First-principles data

In experiments on GeSe (Pnma), the electron affinity is 4.27 eV (ionisation energy less the band gap).
Q: What does HSE06@PBE give for a sheet of α-GeSe (Pnma) (1 layer)?
A: The electron affinity is 3.1 eV.

When AlN (P63mc) is measured, the electron affinity is 1.9 eV.
Task: estimate the HSE06@PBE result for the (10-10) surface of wurtzite AlN (P63mc) (5.4 Å film).
Answer: electron affinity 2.7 eV

Q: What does PBE give for an antifluorite Li<sub>2</sub>Se(110) slab (Fm-3m, cubic) (12.8 Å thick)?
A: The electron affinity is 2.1 eV.

In the lab, Al2O3 (phase not stated) shows an electron affinity of 1 eV.
Q: What does LDA give for a θ-Al<sub>2</sub>O<sub>3</sub>(100) slab (17.4 Å thick)?
A: The electron affinity is 3.1 eV.

Q: What does r2SCAN+D3(BJ) give for a two-dimensional (2D) nanosheet of SiSSe (P3m1, trigonal) (3-layer stack) (remark: doubtful)?
A: The electron affinity is 5.7 eV.

Q: What does revPBE+D3(BJ) give for a sheet of In4Te2SeS (Pm) (2 layers)?
A: The electron affinity is 4.1 eV.

Task: estimate the PBE result for a GaScO<sub>3</sub>(100) slab (C2/m, monoclinic) (12.7 Å thick).
Answer: electron affinity 3.0 eV

Q: What does PBEsol give for a HfSiC<sub>2</sub>(11-20) slab (R3m, rhombohedral) (8.2 Å thick)?
A: The electron affinity is 3.1 eV.

Q: What does PBE give for the (10-10) surface of wurtzite BP (P63mc) (8.3 Å film)?
A: The electron affinity is 4.4 eV.

Task: estimate the PBE result for a BC8 Si(110) slab (H-passivated thin film, t = 4.7 Å).
Answer: electron affinity 3.0 eV

Q: What does r2SCAN+rVV10 give for a two-dimensional (2D) nanosheet of GeSb<sub>2</sub>SeTe<sub>3</sub> (R3m, rhombohedral) (2-layer stack) (remark: doubtful)?
A: The electron affinity is 4.0 eV.

Task: estimate the PW91 result for a thin film exposing the (001) face of LuScO<sub>3</sub> (slab thickness of about 12 Å, indexed in the ordered cell, O atoms nearest the surface replaced with S).
Answer: electron affinity 4.1 eV

Q: What does r2SCAN give for a two-dimensional (2D) nanosheet of Sn<sub>3</sub>SiS<sub>4</sub>Se<sub>4</sub> (remark: doubtful)?
A: The electron affinity is 5.5 eV.

Q: What does PBEsol give for a phenacite-type Ge<sub>3</sub>N<sub>4</sub>(0001) slab (6.2 Å thick)?
A: The electron affinity is 5.0 eV.

Q: What does PBEsol give for an In<sub>6</sub>P<sub>5</sub>As(010) slab (Cm, monoclinic) (6.3 Å thick)?
A: The electron affinity is 4.7 eV.

In the lab, GaN (wurtzite, P63mc) shows an electron affinity of 4.1 eV (298 K).
Task: estimate the PBEsol result for a GaN(11-20) slab (14.3 Å thick).
Answer: electron affinity 4.1 eV